C4H2ClN3O2 (Pna21): calculated and measured properties

Volume
- measured: 12.69 Å³/atom (293 K, diffraction)
- calculated, r²SCAN+rVV10: 11.63 Å³/atom